Task: estimate the r²SCAN result for Mn₆ZrGe₆ (space group P6/mmm).
Answer: largest atomic moment 2.44 μB, magnetisation 0.00 T, size of the spin polarisation at Fermi level 0.00 % and lead of parallel spins over the best other order -11 meV per magnetic atom
Measurements on it find an ordered moment of 2.15 μB (for Mn, 2 K, neutron powder diffraction).

Q: What does r2SCAN+U give for VTi₂O₅ (space group Cmcm) (remark: the magnetic order is undecided)?
A: The largest atomic moment is 1.78 μB and the lead of parallel spins over the best other order is 4 meV per magnetic atom.

Q: What does r²SCAN give for FeCo2B (space group Pnma)?
A: The largest atomic moment is 2.79 μB, the magnetisation is 1.70 T and the size of the spin polarisation at Fermi level is 55 %.

Task: estimate the r2SCAN+U result for MnSb2O6 (space group P-31m).
Answer: largest atomic moment 4.37 μB, magnetisation 0.00 T and lead of parallel spins over the best other order -4 meV per magnetic atom
Measurements on MnSb2O6 (P-31m) find a saturation moment per atom of 0.5444 μB (powder, in a saturating field, 2.4 K, pulsed-field magnetisation up to 25 T). Measurements on MnSb2O6 (P321) find an ordered moment of 4.6 μB (for Mn, at 2.6 K, by neutron diffraction, on a powder).

Task: estimate the r²SCAN result for Fe4Co8GaSi3 (space group Pm-3m).
Answer: largest atomic moment 3.07 μB, magnetisation 1.51 T, size of the spin polarisation at Fermi level 100 % and lead of parallel spins over the best other order 187 meV per magnetic atom

Q: What does r²SCAN give for inverse trirutile WCr₂O₆?
A: The largest atomic moment is 2.36 μB, the magnetisation is 0.00 T and the lead of parallel spins over the best other order is -23 meV per magnetic atom.
As measured, it has an ordered moment of 2.14 μB (for Cr, 4.2 K).

Task: estimate the HSE result for Sr5Mn5O13 (space group P4/m).
Answer: largest atomic moment 3.17 μB, magnetisation 0.00 T and lead of parallel spins over the best other order -45 meV per magnetic atom

Task: estimate the HSE result for VNiO₄ (space group C2/m).
Answer: largest atomic moment 0.90 μB, magnetisation 0.18 T and lead of parallel spins over the best other order -1 meV per magnetic atom

Q: What does r²SCAN give for In₂Ti₆O (space group C2/m)?
A: The largest atomic moment is 0.51 μB, the magnetisation is 0.00 T, the size of the spin polarisation at Fermi level is 0.00 % and the lead of parallel spins over the best other order is -19 meV per magnetic atom.

Task: estimate the r²SCAN result for V₅As₃ (space group P6₃/mcm) (remark: the magnetic order is undecided).
Answer: largest atomic moment 1.65 μB, magnetisation 0.00 T, size of the spin polarisation at Fermi level 0.00 % and lead of parallel spins over the best other order -52 meV per magnetic atom

Task: estimate the r2SCANh result for NbCa₂O₄ (space group Pbam).
Answer: largest atomic moment 0.43 μB, magnetisation 0.00 T and lead of parallel spins over the best other order -20 meV per magnetic atom

Task: estimate the r²SCAN result for Fe₇Mn₂ (space group P-3m1).
Answer: largest atomic moment 3.51 μB, magnetisation 2.71 T, size of the spin polarisation at Fermi level 64 % and lead of parallel spins over the best other order 54 meV per magnetic atom